First-principles data

PBE run on cubic CdTe, (001) biaxial strain, ε = -2.4% finished: density = 5.599 g/cm³, mean distance to the nearest neighbour = 2.851 Å, shortest distance from Cd to its first shell of neighbours = 2.851 Å, longest distance from Cd to its first shell of neighbours = 2.851 Å, strain normal to the (001) plane = 3.046 %; vs measured: unstrained CdTe (F-43m): density 5.86 g/cm³ (300 K)
PBEsol run on Al1 N1 (P-6m2, No. 187) finished: density = 3.853 g/cm³, mean distance to the nearest neighbour = 2.073 Å, lattice constant a = 2.818 Å, lattice constant c = 2.569 Å, shortest distance from Al to another atom = 2.073 Å; vs measured: Al1 N1 (P63mc): density 3.257 g/cm³
PBE run on Al2 Se4 Zn1 (Fd-3m, No. 227) finished: density = 4.727 g/cm³, mean distance to the nearest neighbour = 2.515 Å, lattice constant a = 10.69 Å, mean distance from the Al site to its 6 nearest neighbours = 2.577 Å; vs measured: density 4.84 g/cm³ (spinel, metastable high-pressure phase, X-ray density), a = 10.61 Å (diffraction)
PBEsol run on Al4 I1 K1 O6 (P6/mmm, No. 191) finished: density = 2.539 g/cm³, mean distance to the nearest neighbour = 1.999 Å, lattice constant a = 5.755 Å, lattice constant c = 8.436 Å, mean distance from the Al site to its 3 nearest neighbours = 1.681 Å
LDA run on O3-NaScO2 finished: density = 3.717 g/cm³, mean distance to the nearest neighbour = 2.175 Å, lattice constant a = 3.118 Å, lattice constant c = 15.91 Å, mean distance from the Na site to its 6 nearest neighbours = 2.381 Å; vs measured: a = 3.166, c = 16.27 Å (diffraction)
PBEsol run on Au1 Sb1 Se2 (R3m, No. 160) finished: density = 8.815 g/cm³, mean distance to the nearest neighbour = 2.723 Å, lattice constant a = 3.957 Å, lattice constant c = 19.87 Å, mean distance from the Se site to its first shell of neighbours = 2.839 Å
PBEsol run on As1 B3 In3 N5 (Cm, No. 8) finished: density = 5.598 g/cm³, mean distance to the nearest neighbour = 1.720 Å, lattice constant a = 14.26 Å, lattice constant b = 3.168 Å, lattice constant c = 7.619 Å, β of the conventional cell = 115.9 °
PBE run on Ir5 Rh1 (Pmm2, No. 25) finished: density = 20.34 g/cm³, mean distance to the nearest neighbour = 2.721 Å, lattice constant a = 2.745 Å, lattice constant b = 13.35 Å, lattice constant c = 4.742 Å, mean distance from the Ir site to its 12 nearest neighbours = 2.736 Å
PBEsol run on Au1 W1 (Pm-3m, No. 221) finished: density = 19.27 g/cm³, mean distance to the nearest neighbour = 2.773 Å, lattice constant a = 3.201 Å, mean distance from the Au site to its 8 nearest neighbours = 2.773 Å
PBEsol run on Al1 Bi2 O6 Ru1 (Fm-3m, No. 225) finished: density = 9.389 g/cm³, mean distance to the nearest neighbour = 2.052 Å, lattice constant a = 7.687 Å, mean distance from the Ru site to its 6 nearest neighbours = 1.969 Å
PBEsol run on B1 Lu1 O3 (Pnma, No. 62), P = 3 GPa finished: density = 7.993 g/cm³, mean distance to the nearest neighbour = 1.524 Å; vs measured: B1 Lu1 O3 (phase not stated) at ambient pressure: density 6.9 g/cm³
PBE run on Sc1 Si1 Y1 (I4/mmm, No. 139) finished: density = 3.922 g/cm³, mean distance to the nearest neighbour = 2.927 Å, lattice constant a = 4.221 Å, lattice constant c = 15.39 Å, mean distance from the Si site to its 9 nearest neighbours = 2.985 Å
PBEsol run on Bi1 Cd3 P1 (Pmm2, No. 25) finished: density = 7.050 g/cm³, mean distance to the nearest neighbour = 2.725 Å, lattice constant a = 4.247 Å, lattice constant b = 4.606 Å, lattice constant c = 6.950 Å, mean distance from the Bi site to its 6 nearest neighbours = 2.978 Å
PBE run on Lu1 O3 Sc1 (R-3c, No. 167) finished: density = 6.627 g/cm³, mean distance to the nearest neighbour = 2.024 Å, lattice constant a = 5.646 Å, lattice constant c = 14.59 Å, mean distance from the Sc site to its 3 nearest neighbours = 1.980 Å
PBE run on Hf1 Nb1 O8 V2 (P2, No. 3), collinear AFM, moments changing sign from one (001) plane to the next finished: density = 5.543 g/cm³, mean distance to the nearest neighbour = 1.953 Å
PBEsol run on C3 Ge2 Pb5 (P3m1, No. 156) finished: density = 8.915 g/cm³, mean distance to the nearest neighbour = 2.455 Å, lattice constant a = 3.691 Å, lattice constant c = 19.21 Å, mean distance from the Pb site to its first shell of neighbours = 2.462 Å